{"compound": "monoclinic Ba4AgI3", "space_group": "No. 13", "method": "r2SCAN+rVV10", "ΔEf [eV per atom]": -1.23}
{"compound": "Ni6IrZn3Ga2C", "space_group": "Pmmm", "method": "r²SCAN", "ΔEf [eV per atom]": -0.18}
{"compound": "Li4CuGa2SbS8", "space_group": "Pc", "method": "r2SCAN+rVV10", "ΔEf [eV per atom]": -0.96}
{"compound": "rhombohedral Ru3Pt", "space_group": "No. 166", "method": "r²SCAN", "ΔEf [eV per atom]": 0.01}
{"compound": "wurtzite gallium nitride", "space_group": "No. 186", "method": "HSE06", "ΔEf [eV per atom]": -0.56, "experiment": "formation enthalpy = -160 kJ/mol (298 K, thermochemical tables)"}
{"compound": "rhombohedral YbY2HfSe6", "space_group": "No. 146", "method": "r²SCAN", "ΔEf [eV per atom]": -1.96}
{"compound": "Ti2Ta4C5", "space_group": "C2/m", "method": "r²SCAN", "ΔEf [eV per atom]": -0.87}
{"compound": "tetragonal Zr3Se", "space_group": "No. 86", "method": "r²SCAN", "ΔEf [eV per atom]": -0.79}